When Na (#229) (at 2 GPa) is calculated with revTPSS, the density of states within about 0.2 eV of the Fermi level is 0.424 states/eV per atom and the mean Fermi velocity is 10.95 10⁵ m/s.
We ran LDA on Al$_2$NP (#166) and found that its density of states within about 0.2 eV of the Fermi level is 0.205 states/eV per atom and its mean Fermi velocity is 8.242 10⁵ m/s.
When δ-TiH$_2$ (-4.5% biaxial strain in the (001) plane, other dimensions held) is calculated with PBEsol, the density of states within about 0.2 eV of the Fermi level is 0.444 states/eV per atom, the mean Fermi velocity is 2.168 10⁵ m/s, the Drude plasma energy (mean over directions) is 3.239 eV, the Drude plasma energy (in the basal plane) is 3.294 eV, the Drude plasma energy (along c) is 3.126 eV and the resistivity times mean free path, ρλ (mean over directions) is 12.11 10⁻¹⁶ Ω m².
We ran PBEsol on Ni$_2$CaAs$_2$ (#139) and found that its density of states within about 0.2 eV of the Fermi level is 0.485 states/eV per atom, its shear modulus (Hill average) is 44.78 GPa, its Young's modulus (Hill average) is 116.8 GPa, its elastic constant C11 is 184.8 GPa, its elastic constant C12 is 38.35 GPa and its elastic constant C13 is 72.40 GPa.
When Zn$_3$Ni (#123) (on the lattice of NiCu3) is calculated with r²SCAN, the density of states within about 0.2 eV of the Fermi level is 0.371 states/eV per atom, the Drude plasma energy (mean over directions) is 7.970 eV, the Drude plasma energy (in the basal plane) is 7.576 eV, the Drude plasma energy (along c) is 8.705 eV, the resistivity times mean free path, ρλ (mean over directions) is 7.318 10⁻¹⁶ Ω m² and the resistivity times mean free path, ρλ (in the basal plane) is 8.011 10⁻¹⁶ Ω m².
When hcp Cd (+1.5% shear strain between [0001] and [11-20]) is calculated with PBEsol+SOC, the density of states within about 0.2 eV of the Fermi level is 0.229 states/eV per atom and the mean Fermi velocity is 13.11 10⁵ m/s.
We ran r²SCAN on SnCdS$_2$ (#187) and found that its density of states within about 0.2 eV of the Fermi level is 0.099 states/eV per atom.
We ran PBE on D022 Al$_3$Nb and found that its density of states within about 0.2 eV of the Fermi level is 0.134 states/eV per atom.
We ran LDA on ε-Ti2N (P42/mnm) (+2.4% uniaxial strain along [110], other dimensions held) and found that its density of states within about 0.2 eV of the Fermi level is 0.486 states/eV per atom, its energy relative to the unstrained cell is 8.547 meV/atom and its uniaxial stress, positive in tension is 9.911 GPa.
When AlB2-type TaB2 (P6/mmm) (+5.4% shear strain between [1-100] and [0001]) is calculated with PBEsol+SOC, the density of states within about 0.2 eV of the Fermi level is 0.314 states/eV per atom and the mean Fermi velocity is 8.671 10⁵ m/s.
We ran LDA on Pd$_2$CaP$_2$ (#139) and found that its density of states within about 0.2 eV of the Fermi level is 0.351 states/eV per atom.
When fcc Ti (-0.8% biaxial strain in the (111) plane) is calculated with PBE, the density of states within about 0.2 eV of the Fermi level is 1.707 states/eV per atom, the mean Fermi velocity is 3.408 10⁵ m/s, the Drude plasma energy (mean over directions) is 5.813 eV, the Drude plasma energy (in the basal plane) is 5.784 eV, the Drude plasma energy (along c) is 5.871 eV and the resistivity times mean free path, ρλ (mean over directions) is 5.434 10⁻¹⁶ Ω m². Measurements on unstrained Ti (P63/mmc) find a plasma energy of 2.52 eV (Drude fit by eye to infrared optical constants).
When V$_2$Ta Laves phase (#227) (+2% biaxial strain in the (001) plane) is calculated with PBEsol, the density of states within about 0.2 eV of the Fermi level is 1.243 states/eV per atom, the Drude plasma energy (mean over directions) is 3.368 eV, the Drude plasma energy (in the basal plane) is 3.254 eV, the Drude plasma energy (along c) is 3.584 eV, the resistivity times mean free path, ρλ (mean over directions) is 9.562 10⁻¹⁶ Ω m² and the resistivity times mean free path, ρλ (in the basal plane) is 10.36 10⁻¹⁶ Ω m².
When Li (Fm-3m) is calculated with optB86b-vdW, the density of states within about 0.2 eV of the Fermi level is 0.498 states/eV per atom, the mean Fermi velocity is 7.980 10⁵ m/s, the Drude plasma energy (mean over directions) is 6.618 eV and the resistivity times mean free path, ρλ (mean over directions) is 9.481 10⁻¹⁶ Ω m². Measurements on Li (Im-3m) find a plasma energy of 6.4 eV (by fitting optical data).
When sudburyite (PdSb) (P63/mmc) is calculated with r²SCAN, the density of states within about 0.2 eV of the Fermi level is 0.418 states/eV per atom, the mean Fermi velocity is 8.706 10⁵ m/s, the shear modulus (Hill average) is 34.86 GPa, the Young's modulus (Hill average) is 95.03 GPa, the elastic constant C11 is 155.8 GPa and the elastic constant C12 is 109.3 GPa.
We ran PBEsol on IrCuAl2 (P-6m2) and found that its density of states within about 0.2 eV of the Fermi level is 0.552 states/eV per atom, its shear modulus (Hill average) is 74.10 GPa, its Young's modulus (Hill average) is 192.8 GPa, its elastic constant C11 is 250.7 GPa, its elastic constant C12 is 94.00 GPa and its elastic constant C13 is 118.6 GPa.
We ran LDA on Sb$_2$Al$_2$P$_3$As (#156) and found that its density of states within about 0.2 eV of the Fermi level is 0.371 states/eV per atom.
When Hg$_2$Y (#191) (on the lattice of LaHg2) is calculated with LDA, the density of states within about 0.2 eV of the Fermi level is 0.613 states/eV per atom and the mean Fermi velocity is 6.147 10⁵ m/s.
We ran LDA on rock-salt TaC (Fm-3m) (at 5 GPa) and found that its density of states within about 0.2 eV of the Fermi level is 0.305 states/eV per atom, its mean Fermi velocity is 9.735 10⁵ m/s, its shear modulus (Hill average) is 244.2 GPa, its Young's modulus (Hill average) is 603.4 GPa, its elastic constant C11 is 853.1 GPa and its elastic constant C12 is 143.9 GPa. When TaC (B1, Fm-3m) at ambient pressure is measured, the shear modulus is 220 GPa (300 K), the C11 is 550 GPa (single crystal, neutron data) and the C12 is 150 GPa (single crystal, neutron data). When TaC (Fm-3m) at ambient pressure is measured, the Young's modulus is 560 GPa.
We ran PBEsol on face-centered cubic Tc and found that its density of states within about 0.2 eV of the Fermi level is 1.070 states/eV per atom, its mean Fermi velocity is 7.057 10⁵ m/s, its shear modulus (Hill average) is 160.1 GPa, its Young's modulus (Hill average) is 413.4 GPa, its elastic constant C11 is 483.9 GPa and its elastic constant C12 is 253.5 GPa. Measurements on Tc (hcp, P63/mmc) find a shear modulus of 124 GPa (polycrystal, 78 K) and a Young's modulus of 318 GPa (polycrystal, 298 K).
When ZrCo$_2$Si$_2$ (#139) is calculated with LDA, the density of states within about 0.2 eV of the Fermi level is 0.510 states/eV per atom.
When cubic LuH$_2$ is calculated with PBE, the density of states within about 0.2 eV of the Fermi level is 0.195 states/eV per atom and the mean Fermi velocity is 7.141 10⁵ m/s.
We ran r²SCAN on VTi$_2$CN$_2$ (#139) and found that its density of states within about 0.2 eV of the Fermi level is 0.398 states/eV per atom, its shear modulus (Hill average) is 206.2 GPa, its Young's modulus (Hill average) is 502.1 GPa, its elastic constant C11 is 603.0 GPa, its elastic constant C12 is 202.9 GPa and its elastic constant C13 is 129.8 GPa.
We ran r²SCAN on D022 Al$_3$Ti (at 6 GPa) and found that its density of states within about 0.2 eV of the Fermi level is 0.389 states/eV per atom and its mean Fermi velocity is 5.090 10⁵ m/s.
When Cu (Fm-3m) is calculated with PBEsol, the density of states within about 0.2 eV of the Fermi level is 0.298 states/eV per atom and the mean Fermi velocity is 10.86 10⁵ m/s.
When AgAl (I41/amd) is calculated with PBEsol, the density of states within about 0.2 eV of the Fermi level is 0.353 states/eV per atom, the mean Fermi velocity is 10.05 10⁵ m/s, the Drude plasma energy (mean over directions) is 8.017 eV, the Drude plasma energy (in the basal plane) is 8.285 eV, the Drude plasma energy (along c) is 7.452 eV and the resistivity times mean free path, ρλ (mean over directions) is 8.491 10⁻¹⁶ Ω m².
When Zn$_5$Sr (#191) is calculated with LDA, the density of states within about 0.2 eV of the Fermi level is 0.325 states/eV per atom.
When hcp Sc is calculated with PBEsol, the density of states within about 0.2 eV of the Fermi level is 1.935 states/eV per atom, the mean Fermi velocity is 2.365 10⁵ m/s, the Drude plasma energy (mean over directions) is 3.940 eV, the Drude plasma energy (in the basal plane) is 3.214 eV, the Drude plasma energy (along c) is 5.091 eV and the resistivity times mean free path, ρλ (mean over directions) is 8.703 10⁻¹⁶ Ω m².
When hexagonal close-packed Lu is calculated with PBEsol, the density of states within about 0.2 eV of the Fermi level is 1.634 states/eV per atom, the mean Fermi velocity is 3.053 10⁵ m/s, the Drude plasma energy (mean over directions) is 4.385 eV, the Drude plasma energy (in the basal plane) is 3.714 eV, the Drude plasma energy (along c) is 5.486 eV and the resistivity times mean free path, ρλ (mean over directions) is 9.428 10⁻¹⁶ Ω m².
We ran PBEsol on Al4PN3 (R3m) and found that its density of states within about 0.2 eV of the Fermi level is 0.137 states/eV per atom, its shear modulus (Hill average) is 66.03 GPa, its Young's modulus (Hill average) is 172.4 GPa, its elastic constant C11 is 246.5 GPa, its elastic constant C12 is 74.98 GPa and its elastic constant C13 is 91.41 GPa.
When rock salt HfC (#225) (+1.5% shear strain between [001] and [110]) is calculated with LDA, the density of states within about 0.2 eV of the Fermi level is 0.144 states/eV per atom, the Drude plasma energy (mean over directions) is 3.517 eV, the resistivity times mean free path, ρλ (mean over directions) is 27.75 10⁻¹⁶ Ω m², the energy relative to the unstrained cell is 1.503 meV/atom and the shear stress is 2.682 GPa.
We ran optB88-vdW on AlLi$_2$Ti (#225) and found that its density of states within about 0.2 eV of the Fermi level is 0.607 states/eV per atom, its mean Fermi velocity is 3.194 10⁵ m/s, its shear modulus (Hill average) is 45.18 GPa, its Young's modulus (Hill average) is 107.9 GPa, its elastic constant C11 is 88.36 GPa and its elastic constant C12 is 43.87 GPa.